Calculated properties

Compound & Space group & System & Method & Remark & Result & lab value \\
\hline
orthorhombic RbCu$_{2}$I$_{3}$ & Pnma & (0 0 1)-oriented surface, 16.6 Å slab & HSE06 & - & calculated E$_{g}$^dir 3.594 eV & - \\
tetragonal Zr$_{4}$CoNi & I422 & (1 0 0)-oriented surface, 6.3 Å slab & SevenNet-0 (machine-learned potential) & - & surface energy σ 1.97 J m-2 & - \\
L12-ordered Fe$_{3}$Pt & - & - & HSE06 & - & electronic DOS in a window of about ±0.4 eV centered on the Fermi energy 0.637 states/eV per atom; spin polarization near E$_{F}$ -71.73 %; largest atomic spin magnetic moment 3.314 Bohr magnetons & ordered moment = 2.7 μB (for Fe) \\
orthorhombic LaSc$_{2}$BiO$_{6}$ & Pmm2 & neutral scandium vacancy (VSc), 30-site supercell, all Δμ = 0 relative to the elemental phases & r2SCAN & - & formation enthalpy 12.49 eV & - \\
rhombohedral TiSn$_{3}$S$_{7}$Se & R3m & neutral tin vacancy (VSn), 24-site supercell, all Δμ = 0 relative to the elemental phases & PET-OMat-S+D3(BJ) (machine-learned potential) & - & formation enthalpy 2.41 eV & - \\
Mo2W6Cr & Immm & - & PBEsol & - & E$_{form}$ 0.03 eV per atom & - \\
tetragonal PtCu$_{2}$Al & I$\bar{4}$m2 & (1 0 0)-oriented surface, 7.5 Å slab & SevenNet-l3i5 (machine-learned potential) & - & surface energy σ 1.65 J m-2 & - \\
monoclinic HfNbTi$_{2}$C$_{4}$ & Cm & - & r2SCAN+D3(BJ)-ATM & - & electronic DOS in a window of about ±0.2 eV centered on the Fermi energy 0.220 states/eV per atom & - \\
tetragonal Sr$_{4}$CaCdPNBi$_{2}$ & P4mm & - & r2SCAN & - & θ$_{D}$ from elastic constants 233.7 K & - \\
orthorhombic Sc$_{2}$Pt$_{4}$AlSi & Amm2 & - & HSE06 & - & electronic DOS in a window of about ±0.2 eV centered on the Fermi energy 0.219 states/eV per atom & - \\
tetragonal CaPtCuGa$_{2}$ & I$\bar{4}$m2 & (1 0 0)-oriented surface, 6.2 Å slab & r2SCAN+SOC & - & electronic DOS in a window of about ±0.2 eV centered on the Fermi energy 0.461 states/eV per atom & - \\
cubic perovskite caesium cadmium bromide & - & - & PBEsol & doubtful & m$_{h}$* (harmonic average over directions) 0.462 mₑ & - \\
Mg2Sc6N & Fm-3m & neutral Sc interstitial, 36-atom cell, from the pure elements & MS-B86bl & doubtful: it includes the strain energy of another functional's geometry & formation enthalpy 3.63 eV & - \\
rhombohedral Fr$_{3}$Cu$_{3}$As$_{2}$ & R$\bar{3}$m & carbon at the arsenic position (CAs), 1/8 substitution & HSE06 & doubtful: it includes the strain energy of another functional's geometry & substitution energy E$_{sub}$ 4.45 eV & - \\
cubic HfCu$_{4}$Al & F$\bar{4}$3m & silver at the copper position (AgCu), 1/16 substitution & r2SCAN & - & electronic DOS in a window of about ±0.4 eV centered on the Fermi energy 0.416 states/eV per atom & - \\
monoclinic Zr$_{6}$Ru$_{5}$Pd & C2/m & niobium at the zirconium position (NbZr) (14-fold site), 1/12 substitution & PBEsol & - & a-axis lattice constant 7.913 Å; b-axis lattice constant 13.73 Å; cell length c 4.593 Å; mean dopant–neighbour distance over the 14 closest atoms 2.973 Å; change in average atomic volume -0.735 % & - \\
antiperovskite Sc$_{3}$InN & - & zinc at the indium position (ZnIn), 1/7 substitution & PBEsol & - & substitution energy E$_{sub}$ 0.74 eV & - \\
K2TlCl3 & Immm & - & PBEsol & - & bulk elastic modulus 20 GPa & - \\
monoclinic CaZnAs & C2/m & (0 1 0)-oriented surface, 6.3 Å slab & r2SCAN & - & calculated energy gap 0.38 eV & - \\
hexagonal Hf$_{2}$Cr$_{3}$Ir & P6$_{3}$/mmc & titanium at the hafnium position (TiHf), 8.33% Ti-doped & HSE06 & - & electronic DOS in a window of about ±0.4 eV centered on the Fermi energy 0.649 states/eV per atom & - \\
rhombohedral Fe$_{2}$PtNi & R$\bar{3}$m & - & MACE-MPA-0 (machine-learned potential) & - & shear modulus (VRH average) 69.95 GPa; Young's modulus (Voigt–Reuss–Hill average) 187.1 GPa; c$_{11}$ 318.5 GPa; c$_{12}$ 144.9 GPa; c$_{13}$ 120.5 GPa; c$_{33}$ 317.1 GPa & - \\
Ba2Au4ZnGa3 & C222 & - & optPBE-vdW & - & electronic DOS in a window of about ±0.4 eV centered on the Fermi energy 0.533 states/eV per atom & - \\
Ti2FePt2CuAl2 & P-4m2 & Li substituting for Cu, 1 in 4 & r2SCAN+rVV10 & - & electronic DOS in a window of about ±0.4 eV centered on the Fermi energy 0.454 states/eV per atom; spin polarization near E$_{F}$ 8.51 %; total spin moment per cell 7.024 Bohr magnetons; largest atomic spin magnetic moment 2.122 Bohr magnetons & - \\
beta-NaFeO2-type lithium indium sulfide & - & (1 0 0)-oriented surface, 13.8 Å slab & PBEsol & - & ionization potential (IP) 5.98 eV & - \\
Nb & P63/mmc & (10-10) surface, 9.4 Å film & r2SCAN+rVV10 & - & electronic DOS in a window of about ±0.2 eV centered on the Fermi energy 1.169 states/eV per atom & - \\
Fe4Rh5Cu & P4/mmm & (101) surface, 8.8 Å film & HSE06 & - & electronic DOS in a window of about ±0.2 eV centered on the Fermi energy 0.196 states/eV per atom; spin polarization near E$_{F}$ -2.41 %; largest atomic spin magnetic moment 3.705 Bohr magnetons & - \\
Rb2As3 & Fmmm & neutral As vacancy (site 2 of 2), 30-atom cell & PBEsol & - & total spin moment per cell 1.012 Bohr magnetons; largest atomic spin magnetic moment 0.133 Bohr magnetons & - \\
Zr$_{3}$TaSe$_{8}$ & - & phosphorus at the selenium position (PSe) (site 4 of 4) in a sheet, 4.17% P-doped & r2SCAN & - & separation of the outermost nuclei along the surface normal 3.213 Å; mean dopant–neighbour distance over the 3 closest atoms 2.522 Å; relative change in area per atom 0.514 % & - \\
tetragonal CrNi$_{5}$ & P4/mmm & - & r2SCAN & - & electronic DOS in a window of about ±0.2 eV centered on the Fermi energy 1.133 states/eV per atom; spin polarization near E$_{F}$ -37.62 %; largest atomic spin magnetic moment 0.815 Bohr magnetons & - \\
tetragonal HfFeAl$_{5}$ & P4/mmm & zinc at the iron position (ZnFe), 1/4 substitution & HSE06 & - & substitution energy E$_{sub}$ 0.46 eV & - \\
tetragonal Ba$_{2}$AgO$_{4}$ & I4/mmm & - & optB86b-vdW & doubtful: it includes the strain energy of another functional's geometry & E$_{form}$ -1.85 eV per atom & - \\
Ni4Au2Si7 & - & (001) film, about 8 Å thick & PBEsol & - & a-axis lattice constant 3.747 Å; b-axis lattice constant 12.72 Å; average nearest-neighbour interatomic distance 2.302 Å; separation of the outermost nuclei along the surface normal 6.061 Å & - \\